DFT results

Bi<sub>4</sub>As<sub>2</sub>S<sub>3</sub> (space group P-3m1) / r2SCAN+D3(BJ) / calculated band gap: 0.80 eV
In4Al2AsSb5 (space group P3m1) / AM05 / calculated band gap: 0.00 eV
Mo<sub>5</sub>Ta (space group Cmmm), under 10 GPa pressure / WC / calculated band gap: 0.00 eV
HfSe3 (space group P21/m), +1.5% shear strain between [100] and [010] / HSE06+D3(BJ) / calculated band gap: 0.57 eV; vs lab value: unstrained HfSe3 (ZrSe3 type, P21/m): optical gap = 1.02 eV (diffuse reflectance spectroscopy)
In<sub>7</sub>P<sub>4</sub>As<sub>3</sub> (space group R3m) / EV93 / calculated band gap: 0.67 eV
Ga<sub>2</sub>Rh<sub>4</sub>Ba<sub>2</sub>AsP (space group Amm2) / DFT-PBEsol / calculated band gap: 0.00 eV
Hf<sub>2</sub>ZrS<sub>3</sub>Se<sub>3</sub> (space group P3m1), at the lattice parameters of ZrPt<sub>2</sub>S<sub>3</sub>Se<sub>3</sub> / optB88-vdW / calculated band gap: 0.29 eV
FeSi-type RuSi (space group P2<sub>1</sub>3), uniaxial ε_[110] = +1%, ε<sub>⊥</sub> = 0 / SOGGA11 / calculated band gap: 0.17 eV; vs lab value: unstrained RuSi (P213): band gap = 0.26 eV (electrical transport)
ZnGaInO<sub>4</sub> (space group R3m) / DFT (LDA) / calculated band gap: 1.30 eV; vs lab value: ZnGaInO4 (R-3m): band gap = 3.27 eV (powder, optical gap)
TiCsO<sub>6</sub>Cl (space group P312), (0001) in-plane biaxial strain of +2.4% / DFT-HSE06 / calculated band gap: 2.63 eV
Ca2BN2Br (space group R-3m) / DFT-r2SCAN / calculated band gap: 3.44 eV
Co<sub>6</sub>NbTa (space group Fm-3m), (110) in-plane biaxial strain of +1% / DFT-HSE06 / calculated band gap: 0.00 eV
Al<sub>2</sub>NiLa (space group Cmcm) / DFT-HSE06 / calculated band gap: 0.00 eV
InHOSe (space group P2<sub>1</sub>/m) / PBE0 / calculated band gap: 2.44 eV
H<sub>2</sub>AsPZrO<sub>6</sub> (space group P3m1) / rVV10 / calculated band gap: 4.08 eV
YRhInAl4 (space group P4/mmm) / DFT-HSE06 / calculated band gap: 0.00 eV
SrSbAs (space group P3m1), at the lattice parameters of BaSbAs / TASK / calculated band gap: 0.00 eV
RbAgSb2S4 (space group C2) / DFT-HSE06 / calculated band gap: 1.97 eV
CuPt-type AlInP<sub>2</sub>, +2% uniaxial deformation along [0001] / DFT-HSE06 / calculated band gap: 1.95 eV; vs lab value: Al0.5In0.5P (alloy, F-43m): smallest direct gap = 2.61 eV (film, 6e+17 carriers per cm³, p-type cladding layer in laser structure, photoreflectance)
HfSn2S4Se2 (space group P-3m1) / DFT-HSE06 / calculated band gap: 1.53 eV
SrS<sub>2</sub>O<sub>6</sub> (space group R3) / r2SCAN+D3(BJ)-ATM / calculated band gap: 6.08 eV
TiSc<sub>2</sub>GeO<sub>7</sub> (space group Cm) / DSH / calculated band gap: 7.56 eV
MgAgSr<sub>2</sub> (space group Amm2) / HSEsol / calculated band gap: 0.00 eV
TiNiPd2 (space group P4/mmm), at 6 GPa / DFT-HSE06 / calculated band gap: 0.00 eV